Calculated properties

## Sc2GaN3 (Immm), at 5 GPa
GGA-PBE results
average volume per atom: 10.8 Å³/atom

## tetragonal BiBa₂ (I4/mmm), (001) in-plane biaxial strain of -1%
GGA-PBE results
length of lattice vector a: 5.319 angstrom
unit-cell edge length c: 19.40 angstrom
ρ_calc: 5.853 g/cc
⟨d_NN⟩: 3.649 angstrom
shortest Ba nearest-neighbour distance: 3.612 angstrom
longest Ba bond length in the first coordination shell: 4.648 angstrom

## Li2CuO2 (C2/c), -0.5% uniaxial strain along [100]
DFT-LDA results
average volume per atom: 9.6 Å³/atom
experimental value: unstrained Li2CuO2 (Immm): volume 9.62 Å³/atom (diffraction)

## wurtzite MgTe
GGA-PBEsol results
length of lattice vector a: 4.561 angstrom
unit-cell edge length c: 7.412 angstrom
ρ_calc: 3.778 g/cc
⟨d_NN⟩: 2.787 angstrom
experimental value: a = 4.53, c = 7.36 Å (wurtzite (B4)), density 3.85 g/cm³ (wurtzite)

## hexagonal MoWS₂Se₂ (P-6m2)
PBE+D3(BJ) results
bulk modulus K: 60 GPa

## cubic Li₈S₃O (Pm-3m), (001) in-plane biaxial strain of +2.25%
PBEsol+D3(BJ) results
strain energy E_s: 4.860 meV per atom
⟨σ_∥⟩ (tension positive): 2.623 GPa

## trigonal CuNiCo (P3m1), under uniaxial strain of -2% in the [1-100] direction
GGA-PBEsol results
calculated electronic band gap: 0.00 eV

## tetragonal GaInN₂ (P-4m2)
GGA-PBE results
calculated direct gap E_g,dir: 0.185 eV
experimental value: In0.5Ga0.5N (alloy, wurtzite, P63mc): band gap 1.75 eV (film, 295 K, optical absorption)